First-principles data

DFT (PBEsol) predicts that CdFe$_{2}$O$_{4}$ (I4$_{1}$/amd, No. 141) (+2% biaxial strain in the (001) plane) has a volume of 11.7 Å³ per atom.
RPBE+U predicts that a sheet of CrOCl (+0.8% biaxial strain in its plane) has an electron affinity of 5.26 eV.
DFT-LDA predicts that Bi4S3Te3 (R3m) (remark: doubtful: the gap is so narrow that the bands may be inverted) has a hole mass (harmonic mean over directions) of 0.398 m_e.
RPBE predicts that alpha-Si$_{3}$N$_{4}$ (P31c, No. 159) (+1.6% biaxial strain in the (10-10) plane) has a mean electron effective mass of 0.75 electron masses. Measurements on Si3N4 (amorphous) find an electron mass of 0.5 m_e (film, approximate value).
DFT (PBEsol) predicts that HfWO$_{5}$ (Amm2, No. 38) has a formation energy of -2.69 eV per atom.
DFT (PBEsol) gives tetragonal PbTiO3 (P4mm) (-1.6% uniaxial strain along [110]) a computed smallest direct gap of 2.531 eV.
PET-MAD-S 1.6 (machine-learned potential) gives Hg$_{3}$SSe$_{2}$ (P$\bar{3}$m1, No. 164) a volume of 23.0 Å³ per atom.
PET-OMAD-S (machine-learned potential) predicts that NaAgCl$_{2}$ (Amm2, No. 38) has a lowest optical phonon at the zone centre (negative if imaginary) of 28.62 cm⁻¹.
DFT (PBEsol) gives CuGaSe$_{2}$ (P4/mmm, No. 123) (+1.5% uniaxial strain along [001]) a volume of 17.9 Å³ per atom. Experimentally, unstrained CuGaSe2 (I-42d) has a volume of 21.76 Å³/atom (293 K, diffraction).
HSEsol predicts that Cu$_{2}$WS$_{2}$Se$_{2}$ (Fmm2, No. 42) (at 2 GPa) has a computed smallest direct gap of 1.976 eV.
r2SCAN meta-GGA predicts that Ta$_{2}$NbVO$_{10}$ (Pm, No. 6) has a lattice constant a of 3.922 Å, a lattice constant b of 3.780 Å, a lattice constant c of 12.70 Å, a density of 5.870 g/cm³, a mean distance to the nearest neighbour of 1.834 Å and a β of the conventional cell of 90.00 °.
PBE+D3(BJ) gives ZrTe$_{2}$ (P$\bar{3}$m1, No. 164) (-0.5% biaxial strain in the (0001) plane) a volume of 27.9 Å³ per atom.
DFT (PBEsol) predicts that PbNb$_{2}$O$_{6}$ (R3, No. 146) has a hole mass (harmonic mean over directions) of 2.100 m_e.
DFT (PBEsol) gives SnGe2Si3N8 (Pm) a volume of 12.0 Å³ per atom.
DFT (PBEsol) predicts that InGaAsSb (Pmm2) has an elastic Debye temperature of 242.0 K.
PET-OMAD-S (machine-learned potential) gives In$_{4}$AlN$_{2}$As$_{3}$ (R3m, No. 160) a formation energy of 0.06 eV per atom.
DFT (PBEsol) gives Ti$_{2}$PdAu (Pmm2, No. 25) (+1.5% uniaxial strain along [001]) a computed band gap of 0.00 eV.
r2SCAN+rVV10 predicts that TiPtSe$_{4}$ (C2/m, No. 12) has a density of states within about 0.2 eV of the Fermi level of 0.103 states/eV per atom.
DFT (PBEsol) predicts that Ba2ZrTiO6 (P4/mmm) (+1% uniaxial strain along [001]) has a lattice constant a of 4.096 Å, a lattice constant c of 8.222 Å, a density of 6.135 g/cm³, a mean distance to the nearest neighbour of 2.180 Å, a shortest distance from O to its first shell of neighbours of 1.958 Å and a longest distance from O to its first shell of neighbours of 2.153 Å.
DFT (PBEsol) predicts that Cd5SeTe4 (I-4) has a computed band gap of 0.60 eV. In the lab, Cd5SeTe4 (alloy, F-43m) shows a band gap of 1.43 eV (photoluminescence).
HSE06@PBE predicts that a sheet of Sn4S3Se (+1.5% biaxial strain in its plane) (remark: doubtful) has an electron affinity of 3.16 eV.
DFT-LDA predicts that WTiS$_{3}$Se (P3m1, No. 156) (on the lattice of WZrS3Se) has a density of states within about 0.2 eV of the Fermi level of 0.351 states/eV per atom.
r2SCAN meta-GGA predicts that rock salt ScN (Fm$\bar{3}$m, No. 225) (+1% uniaxial strain along [001]) has a volume of 11.4 Å³ per atom. When unstrained ScN (Fm-3m) is measured, the volume is 11.46 Å³/atom (diffraction).
MACE-MPA-0 (machine-learned potential) gives LuScSi$_{2}$O$_{7}$ (C2, No. 5) (-3% biaxial strain in the (001) plane) a volume of 11.9 Å³ per atom.